According to GGA-PBE, the (110) facet of cubic diamond (carbon) (3.8 Å layer with hydrogen surface passivation) has a centre-to-centre vertical distance between the film's highest and lowest atoms other than hydrogen of 2.475 Å and a smallest separation between two non-hydrogen atoms of 1.525 Å.

At the PBE0@PBE level, a sheet of BrIS2Sb2 (No. 31) (1 monolayer) (remark: doubtful: the step to a band edge, which was taken from another method's bands, may not hold here) shows a theoretical minimum direct energy gap of 3.323 eV.

At the GGA-PBEsol level, NiPtSi2 (No. 26) shows an average DOS within approximately ±0.2 eV of the Fermi level of 0.236 states/eV per atom.

According to PBE+D3(BJ), Sc2SeTe2 (R-3m) has a cell volume per atom of 25.9 Å³ per atom.

At the optB86b-vdW level, the (110) facet of indium phosphide (InP) (thickness t = 12.5 Å) shows a valence band maximum below the vacuum level of 5.30 eV. In experiments on it, the ionisation energy is 5.69 eV ((110) face, photoelectric threshold).

According to PET-OMat-S (machine-learned potential), tantalum (Ta) (No. 223) has a cell volume per atom of 18.6 Å³ per atom. Experimentally, Ta (P-421m) has a volume of 18.44 Å³/atom (295 K, diffraction).

According to PBE+D3(BJ), a sheet of HfZr3S8 (P-3m1) (2 layers) has an average nearest-neighbor distance of 2.549 Å, a distance between the outermost atomic planes of 8.665 Å and a mean layer spacing of 5.749 Å.

According to WC, zirconium carbosulfide MAX phase (No. 194) has an average DOS within approximately ±0.4 eV of the Fermi level of 0.240 states/eV per atom.

According to HSE06@PBE, a neutral Si-on-C antisite in 3C-SiC (F-43m) (54-atom cell) has a theoretical largest gap near EF of 1.462 eV and a theoretical gap between the highest occupied and lowest unoccupied levels of 1.462 eV. Experimentally, undoped SiC (F-43m) has a band gap of 2.3 eV.

At the revPBE level, the (010) facet of BiSb3SeTe5 (No. 8) (thickness t = 8.5 Å) shows an electron affinity (EA) of 3.95 eV.

According to MACE-MPA-0 (machine-learned potential), ordered Sn0.125Si0.375Ge0.5 (No. 215) has an E_form of 0.07 eV per atom.

At the revTPSS level, PdPtS2 (I4122) shows an E_form of -0.24 eV per atom.

According to GGA-PBE, the (001) facet of ordered Sn0.5Ge0.5O2 (No. 88) (thickness t = 8.0 Å) has a theoretical minimum direct energy gap of 1.431 eV.

According to r2SCAN+rVV10, a sheet of MoTe2 (P21/m) (3 layers) has a work function φ of 4.75 eV. Experimentally, MoTe2 (1T' (monoclinic), P21/m) has a work function of 4.5 eV (film, UPS).

At the PET-MAD-S 1.6 (machine-learned potential) level, the (110) surface of bct Sn (I4/mmm) (20.1 Å film) shows an E_surf of 0.36 J m⁻². In the lab, Sn (phase not stated) shows a mean surface energy of 0.685 J/m² (at high temperature, zero creep).

At the LAK level, a substitutional tungsten impurity at the niobium site in AlCoNbTa (No. 216) (sublattice concentration 1/8) (remark: doubtful: it includes the strain energy of another functional's geometry) shows a substitution energy of 0.10 eV.

At the vdW-DF-cx level, the (100) facet of AsIn3PSb (No. 44) (thickness t = 8.9 Å) (remark: doubtful: it includes the strain energy of another functional's geometry) shows an E_surf of 0.59 J m⁻².

At the PET-OMat-S (machine-learned potential) level, the (11-20) facet of AsGa3Sb2 (No. 156) (thickness t = 6.4 Å) shows an E_surf of 0.46 J m⁻².

At the r²SCAN level, Ge5PbSi3Sn (No. 1) shows a cell volume per atom of 24.3 Å³ per atom.

According to PW91, the (11-20) facet of CaIn2P2 (No. 194) (thickness t = 6.0 Å) has a work function φ of 4.22 eV.

According to PBEsol+D3, the (100) surface of Ga2S3 (Imm2) (9.1 Å film) has an electron affinity (EA) of 3.94 eV.

At the GGA-PBE level, zinc-blende cadmium selenide (No. 216) shows an E_form of -0.62 eV per atom. In the lab, CdSe (hexagonal, P63mc) shows a formation enthalpy of -144.8 kJ/mol (298 K).

According to PET-OMAD-S (machine-learned potential), a neutral H interstitial in SnSiGe2 (Pmm2) (32-atom cell, from the pure elements) has a formation energy E_f of 0.94 eV.

According to GGA-PBEsol, the (110) facet of ordered Sc0.8Al0.2N (No. 139) (thickness t = 4.4 Å) has an E_surf of 1.26 J m⁻².